Simulation summary

| Compound | Space group | Case | Method | Remark | Result | lab value |
|---|---|---|---|---|---|---|
| SiGe7 | P-43m, cubic | - | PBEsol | - | lowest optical phonon at the zone centre (negative if imaginary) 70.19 cm⁻¹ | - |
| AgNaB2H8 | P3m1, trigonal | - | PBEsol | - | volume 11.1 Å³/atom | - |
| YSc2InN4 | P2/m | - | HSE06 | - | calculated smallest direct gap 1.873 eV | - |
| SiSn | P63/mmc, hexagonal | - | revTPSS | - | density of states within about 0.2 eV of the Fermi level 0.504 states/eV per atom | - |
| zircon-type BNbO4 | - | - | r2SCAN | - | lowest optical phonon at the zone centre (negative if imaginary) 150.4 cm⁻¹; mean electronic relative permittivity 5.465; long-wavelength refractive index (mean over directions) 2.338; birefringence (extraordinary less ordinary index) -0.013 | - |
| CoAg | P-6m2 | - | PBE | doubtful | net magnetic moment 0.88 μB/atom | - |
| LiNO3 | R-3c, rhombohedral | - | MACE-MPA-0 (machine-learned potential) | - | bulk modulus 43 GPa | bulk modulus 40 GPa |
| Ir3Ru4 | P3m1, trigonal | uniaxial strain ∥ [11-20]: +1.5% | CHGNet 0.3.0 (machine-learned potential) | - | energy relative to the unstrained cell 1.671 meV/atom; uniaxial stress, positive in tension 2.618 GPa | - |
| MoWN2 | P3m1, trigonal | -2% (10-10) biaxial strain | r2SCAN | doubtful | mean Fermi velocity 3.435 10⁵ m/s | - |
| TiHfPb2O6 | P4mm, tetragonal | - | PBE | - | lattice constant a 5.684 Å; density 8.805 g/cm³; mean distance to the nearest neighbour 2.058 Å; shortest distance from O to its first shell of neighbours 1.760 Å; longest distance from O to its first shell of neighbours 2.086 Å | - |
| pyrite-type GeO2 | - | - | CHGNet 0.3.0+D3(BJ) (machine-learned potential) | without LO-TO splitting | highest zone-center phonon frequency 682 cm-1 | GeO2 (rutile, P42/mnm): highest zone-centre phonon 870 cm⁻¹ (B2g Raman) |
| NiPdPtFe | Pmmm, orthorhombic | -2.4% (010) biaxial strain | BLYP | - | calculated band gap 0.00 eV | - |
| YDy | R-3m, rhombohedral | - | PET-OMat-S (machine-learned potential) | without LO-TO splitting | highest zone-center phonon frequency 110 cm-1 | - |
| TiS | P63/mmc, hexagonal | - | PET-OMAD-S (machine-learned potential) | - | formation energy -1.60 eV/atom | formation enthalpy -65 kcal/mol (298 K) |
| Al3NiPtMo | Amm2, orthorhombic | uniaxial strain ∥ [100]: +1.2% | PBEsol | - | volume 13.8 Å³/atom | - |
| Al4As3Sb | P3m1, trigonal | - | GFN1-xTB (tight binding) | - | lowest optical phonon at the zone centre (negative if imaginary) -31.89 cm⁻¹ | - |
| MoWTe4 | - | 2D slab, +4% in-plane biaxial strain | PW91 | - | ionization energy 4.68 eV | - |
| diamond cubic Si | - | - | CHGNet 0.3.0 (machine-learned potential) | - | shear modulus (Hill average) 41.95 GPa; Young's modulus (Hill average) 104.9 GPa; elastic constant C11 118.3 GPa; elastic constant C12 45.71 GPa; elastic constant C44 46.22 GPa; Poisson's ratio (Hill average) 0.250 | shear modulus 63.7 GPa (300 K), Young's modulus 160 GPa (300 K, nominal value), C11 165.7 GPa (cubic, single crystal), C12 64 GPa (single crystal, 300 K), C44 79.6 GPa (single crystal, 298 K, adiabatic), Poisson's ratio 0.22 (diamond, single crystal) |
| Ru2NbZrSi2 | Pm, monoclinic | uniaxial ε_[100] = +2%, ε_⊥ = 0 | PBE | - | mean distance to the nearest neighbour 2.565 Å; shortest distance from Nb to its first shell of neighbours 2.669 Å; longest distance from Nb to its first shell of neighbours 3.523 Å | - |
| Ge2CO2 | - | 2D slab, -3% in-plane biaxial strain | PET-MAD-S 1.6 (machine-learned potential) | without LO-TO splitting | highest zone-center phonon frequency 894 cm-1 | - |
| SnSi5C6 | P3m1, trigonal | -2.4% (0001) biaxial strain | MACE-MPA-0 (machine-learned potential) | - | volume 11.0 Å³/atom | - |
| CoCrI4 | Cmmm, orthorhombic | under 2 GPa pressure | PET-OMat-S (machine-learned potential) | - | volume 28.5 Å³/atom | - |
| TiZrHf2O8 | Pm, monoclinic | +1.5% (001) biaxial strain | PBEsol | - | lattice constant a 5.791 Å; lattice constant b 3.447 Å; lattice constant c 7.190 Å; density 7.703 g/cm³; mean distance to the nearest neighbour 2.014 Å; shortest distance from Hf to its first shell of neighbours 2.037 Å | - |
| AuAlS2 | R3m | - | PET-OMat-S (machine-learned potential) | - | formation energy -0.46 eV/atom | - |
| Al2YLuO6 | P-3m1, trigonal | - | SevenNet-0 (machine-learned potential) | - | volume 11.7 Å³/atom | - |
| InLiPI | R3m, rhombohedral | under 1 GPa pressure | PET-OMat-S (machine-learned potential) | - | volume 25.2 Å³/atom | - |
| zinc-blende CdSe | - | +1% (001) biaxial strain | r2SCAN+rVV10 | - | mean electron effective mass 0.09 m_e | CdSe (F-43m): electron mass 0.119 m_e (film, doped, 10.5 nm, 4.2 K, cyclotron resonance) |
| GaAl2In3Se6 | - | 2D slab, at the lattice parameters of In3Al2GaS6 | HSE06@PBE | doubtful | electron affinity 3.90 eV | - |
| MgGeN2 | P3m1 | -2.25% biaxial strain in the (0001) plane, other dimensions held | PBE+D3(BJ) | - | lowest optical phonon at the zone centre (negative if imaginary) 147.5 cm⁻¹ | - |
| Fe2Si5 | P4/mmm, tetragonal | +3% (001) biaxial strain, out-of-plane dimension fixed | PBE | - | mean distance to the nearest neighbour 2.379 Å; shortest distance from Fe to its first shell of neighbours 2.381 Å; longest distance from Fe to its first shell of neighbours 2.764 Å | - |
| rock-salt LiCl | Fm-3m, cubic | - | HSE06@PBE | - | calculated band gap 7.76 eV | band gap 9.4 eV (NaCl structure) |
| D022 NbAl3 | I4/mmm | - | r2SCAN | - | volume 15.7 Å³/atom | - |